GeNi3 [P63/mmc]
functional: BEEF-vdW
atomic volume: 11.6 Å³ per atom

Ca2ZnO3 [Immm]
functional: rigid-ion Morse (force field)
atomic volume: 12.7 Å³ per atom

AlGa2N3Zr6 [C2/m]
functional: r2SCAN
atomic volume: 16.2 Å³ per atom

Cu3Ga2LaO6 [C2/m]
functional: HSE06
atomic volume: 13.0 Å³ per atom

LaAu5 [F-43m]
functional: r2SCAN
atomic volume: 20.4 Å³ per atom

Bi3In5SnTe [P1]
functional: r2SCAN
atomic volume: 37.8 Å³ per atom

zinc-blende SeZn [F-43m]
functional: AFQMC
atomic volume: 22.7 Å³ per atom
expt.: volume 22.55 Å³/atom (diffraction)

Cd3S2Te2Zn [R3m]
functional: PBEsol
atomic volume: 27.7 Å³ per atom

CaCd2As2 [P-3m1]
functional: PBEsol
atomic volume: 23.5 Å³ per atom
expt.: volume 23.99 Å³/atom (diffraction)

ordered Sn0.5Ge0.5O [P4/nmm], +2% [100] uniaxial strain
functional: LDA
atomic volume: 14.8 Å³ per atom

AlAsBSb [Pmm2], -1% (001) biaxial strain
functional: PET-MAD-S 1.6 (machine-learned potential)
atomic volume: 20.3 Å³ per atom

RuPdNi2Si8 [P4/mmm]
functional: mBEEF
atomic volume: 13.9 Å³ per atom